DFT results

Calculations on GaMn$_5$ (Cmmm) with DFT-PBEsol yield a N(E) within ~0.2 eV of E$_F$ of 0.991 states/eV per atom, a spin polarization around the Fermi energy of 38.29 %, a Hill-averaged shear modulus G$_H$ of 100.9 GPa, a Young's modulus E in the Hill approximation of 263.4 GPa, a maximum atom-resolved spin moment of 2.633 μ_B and a Hill-averaged Poisson ratio of 0.305.
Calculations on ZnTe (F-43m) with DFT-PBEsol (remark: doubtful) yield a static k value of 11.5. Experimentally, it has a static permittivity of 10.4 (zincblende).
Calculations on Ga$_4$NPAs$_2$ (Pm) with MACE-MPA-0 (machine-learned potential) yield a formation energy per atom of -0.26 eV/atom.
With DFT-PBEsol, we obtain for In4GaBSb6 (C222) a N(E) within ~0.4 eV of E$_F$ of 0.093 states/eV per atom, a Hill-averaged shear modulus G$_H$ of 23.64 GPa, a Young's modulus E in the Hill approximation of 61.15 GPa, a Hill-averaged Poisson ratio of 0.293, a calculated Vickers hardness (empirical relation) of 3.570 GPa and a longitudinal sound velocity v$_l$ (polycrystalline) of 3.733 km s⁻¹.
With HISS, we obtain for TiPt5 (Cmmm) a volume per atom of 14.9 Å^3/atom.
Calculations on Cu2InSb2 (P-3m1) (on the lattice of Zn2InSb2) with DFT-HSE06 yield a N(E) within ~0.2 eV of E$_F$ of 0.400 states/eV per atom.
Calculations on PdKCsICl$_3$ (Pm) with DFT-PBEsol yield a volume per atom of 34.5 Å^3/atom.
With optB88-vdW, we obtain for K2AlF5 (P4/mmm) a volume per atom of 16.3 Å^3/atom. Experiment gives K2AlF5 (P4/mmm) a volume of 16.45 Å³/atom (diffraction).
Calculations on zinc-blende HgSe (F$\bar{4}$3m) (-2% (110) biaxial strain) with DFT-r2SCAN (remark: without LO-TO splitting) yield an ω$_{max}$(Γ) of 123 cm⁻¹. In the lab, unstrained HgSe (F-43m) shows a highest zone-centre phonon of 133 cm⁻¹ (90 K, Raman scattering).
Calculations on CdMg7S5Se3 (P3m1) with PET-OMat-S (machine-learned potential) yield a volume per atom of 24.9 Å^3/atom.
Calculations on K4NaAg3O4 (I-42m) with WC yield a volume per atom of 16.8 Å^3/atom.
With r²SCAN+SOC, we obtain for CdAu$_2$Ti (Fm$\bar{3}$m) a N(E) within ~0.2 eV of E$_F$ of 0.555 states/eV per atom.
With DFT (LDA), we obtain for Zn$_3$CdSe$_3$Te (Pmm2) (uniaxial strain ∥ [010]: +1.2%) a volume per atom of 24.6 Å^3/atom.
Calculations on Nb$_2$HfSrO$_8$ (P$\bar{3}$m1) (with the lattice vectors of SrHfV$_2$O$_8$) with r²SCAN+D3(BJ) (remark: without LO-TO splitting) yield an ω$_{max}$(Γ) of 1051 cm⁻¹.
With PET-OMAD-S (machine-learned potential), we obtain for HgZnCd$_4$Se$_6$ (Cm) a polycrystalline transverse sound velocity of 1.635 km s⁻¹ and a Debye characteristic temperature from elastic data of 182.2 K.
With MVS, we obtain for 1T-TiSe$_2$ a N(E) within ~0.4 eV of E$_F$ of 0.276 states/eV per atom.
With N12, we obtain for YTiAl4 (F-43m) (on the lattice of YScAl4) a N(E) within ~0.2 eV of E$_F$ of 0.549 states/eV per atom.
With DFT-PBEsol, we obtain for Ga$_2$SrBaSi$_2$ (Pmm2) a volume per atom of 24.6 Å^3/atom.
With DFT-PBEsol, we obtain for In$_2$Zn$_2$CdO$_6$ (R3m) (-3% (11$\bar{2}$0) biaxial strain) (remark: doubtful: two programs disagree under PBEsol) a strain energy E$_s$ of 12.06 meV/atom.
Calculations on In$_2$TiZr$_3$C$_2$ (P3m1) with DFT-PBEsol yield a C$_{33}$ of 237.0 GPa, a C$_{44}$ of 81.95 GPa, a Hill-averaged Poisson ratio of 0.214, a longitudinal sound velocity v$_l$ (polycrystalline) of 6.009 km s⁻¹, a polycrystalline transverse sound velocity of 3.625 km s⁻¹ and a Debye characteristic temperature from elastic data of 462.9 K.
Calculations on Pb$_3$SnS$_3$Se (Pmmm) with DFT-HSE06 yield a computed bandgap of 0.16 eV.
With DFT (LDA), we obtain for AlTlPAs (R3m) (remark: doubtful: the gap is so narrow that the bands may be inverted) an average electron effective mass of 0.03 m_0.
Calculations on Mg$_2$SrPAs (P3m1) (with the lattice vectors of CaMg$_2$PAs) with DFT-HSE06 yield a computed lowest direct band-gap energy E$_{dir}$ of 2.930 eV.
With DFT (LDA), we obtain for HgCaBr$_2$ (R$\bar{3}$m) a directionally averaged hole effective mass (harmonic mean) of 1.719 m_0, a Hill-averaged shear modulus G$_H$ of 7.91 GPa, a Young's modulus E in the Hill approximation of 20.45 GPa, a C$_{11}$ of 32.08 GPa and a C$_{12}$ of 8.77 GPa.
With DFT-r2SCAN, we obtain for In$_2$Cu$_2$Co$_2$TiZr (P$\bar{4}$m2) (+0.8% (110) biaxial strain) a computed bandgap of 0.00 eV.
Calculations on Cu3Au-type SnPt$_3$ (-2% (001) biaxial strain) with PET-OMat-S (machine-learned potential) (remark: without LO-TO splitting) yield an ω$_{max}$(Γ) of 177 cm⁻¹.
Calculations on Ni$_2$Ca$_3$O$_5$ (Immm) with DFT-HSE06 yield a maximum atom-resolved spin moment of 0.001 μ_B.
With rVV10, we obtain for At$_2$Cl (C2) a ⟨d⟩ from the Cl site to its 2 NNs of 2.757 Å.
With DFT-HSE06, we obtain for Zn$_5$S$_3$Te$_2$ (C2) (uniaxial strain ∥ [010]: +1.5%) a computed bandgap of 2.43 eV.
Calculations on Ca3In2Al (Cmmm) with r²SCAN+rVV10 yield a volume per atom of 27.0 Å^3/atom.
Calculations on Ir$_4$Sb$_4$TeSe$_3$ (R3) with SOGGA yield a computed bandgap of 0.84 eV.
Calculations on BaCu3O4 (Cmmm) (+4.5% uniaxial strain along [001], other dimensions held) with DFT-HSE06 (remark: doubtful) yield a maximum atom-resolved spin moment of 0.646 μ_B.